La2GeI2 (P-3m1): theory against experiment

### Lattice constant a
| source | value | notes |
|---|---|---|
| lab | 4.45 Å | - |
| lab | 4.451 Å | diffraction |
| r2SCAN+D3(BJ) | 4.478 Å | calculated |

### Volume
| source | value | notes |
|---|---|---|
| lab | 37.29 Å³/atom | diffraction |
| vdW-DF-cx | 36.72 Å³/atom | calculated |
| r2SCAN+D4 | 38.31 Å³/atom | calculated |
| MACE-MPA-0+D3(BJ) (machine-learned potential) | 36.19 Å³/atom | calculated |
| r2SCAN+rVV10 | 37.67 Å³/atom | calculated |
| rev-vdW-DF2 | 37.26 Å³/atom | calculated |
| r2SCAN | 39.32 Å³/atom | calculated |
| rVV10 | 38.09 Å³/atom | calculated |
| PBE | 41.34 Å³/atom | calculated |
| HSE06+D3 | 35.68 Å³/atom | calculated |
| r2SCAN+D3(BJ) | 37.86 Å³/atom | calculated |

### Lattice constant c
| source | value | notes |
|---|---|---|
| lab | 10.868 Å | - |
| r2SCAN+D3(BJ) | 10.9 Å | calculated |